{"compound": "Sc4RhCu2Pb", "space_group": "R-3m, rhombohedral", "method": "r2SCAN meta-GGA", "V/N [Å^3/atom]": 19}
{"compound": "tetragonal rutile SnO2", "method": "r2SCAN meta-GGA", "V/N [Å^3/atom]": 12, "measured": "volume 11.91 Å³/atom (diffraction)"}
{"compound": "CuPd4Se", "space_group": "C2/m, monoclinic", "method": "DFT (PBEsol)", "V/N [Å^3/atom]": 15}
{"compound": "PbCd4Se5", "space_group": "Imm2, orthorhombic", "system": "under uniaxial strain of -1.5% in the [001] direction", "method": "PET-MAD-S 1.6+D3(BJ) (machine-learned potential)", "V/N [Å^3/atom]": 30}
{"compound": "Ba2Ag6In", "space_group": "P-3m1, trigonal", "method": "r²SCAN+D4+SOC", "V/N [Å^3/atom]": 25}
{"compound": "M-Nb2O5", "space_group": "I4/mmm", "system": "-1% uniaxial strain along [110]", "method": "DFT (PBEsol)", "V/N [Å^3/atom]": 14, "measured": "unstrained Nb2O5 (I4/mmm): volume 14.29 Å³/atom (diffraction)"}
{"compound": "Ag3BiO6", "space_group": "Cmmm", "method": "SevenNet-l3i5 (machine-learned potential)", "V/N [Å^3/atom]": 14}
{"compound": "ordered Sr3Mo0.5W1.5O9", "space_group": "R3, rhombohedral", "method": "DFT (PBEsol)", "V/N [Å^3/atom]": 13}
{"compound": "ScZr4TiPb4", "space_group": "P4/m, tetragonal", "method": "HSE06 hybrid DFT", "V/N [Å^3/atom]": 23}
{"compound": "CsCN", "space_group": "Pmmn", "method": "HSE06 hybrid DFT", "V/N [Å^3/atom]": 32}
{"compound": "ordered AgCdIn0.5Ga0.5", "space_group": "Pm, monoclinic", "system": "under biaxial strain of +2.4% in the (001) plane", "method": "r²SCAN+D3(BJ)-ATM", "V/N [Å^3/atom]": 20}
{"compound": "SrMnGa", "space_group": "P4/nmm", "method": "SevenNet-0 (machine-learned potential)", "V/N [Å^3/atom]": 25}
{"compound": "Ag7Cu", "space_group": "R-3m, rhombohedral", "method": "r2SCAN meta-GGA", "V/N [Å^3/atom]": 17}
{"compound": "CBrN", "space_group": "I4mm, tetragonal", "system": "at a pressure of 2 GPa", "method": "PET-OMAD-S+D3(BJ) (machine-learned potential)", "V/N [Å^3/atom]": 21}
{"compound": "HfMnAu6", "space_group": "C2/m, monoclinic", "system": "under uniaxial strain of +3.6% in the [010] direction", "method": "DFT (PBEsol)", "V/N [Å^3/atom]": 17}
{"compound": "NiIn2AlO6", "space_group": "R3", "method": "r2SCAN meta-GGA", "V/N [Å^3/atom]": 10}
{"compound": "Zr4WGe3", "space_group": "I4/mcm, tetragonal", "method": "vdW-DF3-opt1", "V/N [Å^3/atom]": 18}
{"compound": "Ba2ZrGeO6", "space_group": "P4/mmm, tetragonal", "system": "ordered, space group P4/mmm, 67% unlike pairs", "method": "DFT (PBEsol)", "V/N [Å^3/atom]": 13}
{"compound": "Ba3Mg2Cu2As4", "space_group": "P-3m1, trigonal", "system": "under uniaxial strain of +2% in the [11-20] direction", "method": "HSE06 hybrid DFT", "V/N [Å^3/atom]": 26}
{"compound": "YSc2Ga2N5", "space_group": "I4/mmm, tetragonal", "method": "PET-OMat-S (machine-learned potential)", "V/N [Å^3/atom]": 12}
{"compound": "Pd2Te", "space_group": "P6_3/mmc, hexagonal", "method": "SevenNet-l3i5 (machine-learned potential)", "V/N [Å^3/atom]": 20}
{"compound": "CaMgPF", "space_group": "P4/nmm, tetragonal", "method": "SCAN+rVV10", "V/N [Å^3/atom]": 18}
{"compound": "Co3Rh5", "space_group": "P4/mmm, tetragonal", "method": "DFT (PBEsol)", "V/N [Å^3/atom]": 12}
{"compound": "BaCuAg2In", "space_group": "I4mm", "system": "+3% uniaxial strain along [001]", "method": "r2SCAN meta-GGA", "V/N [Å^3/atom]": 25}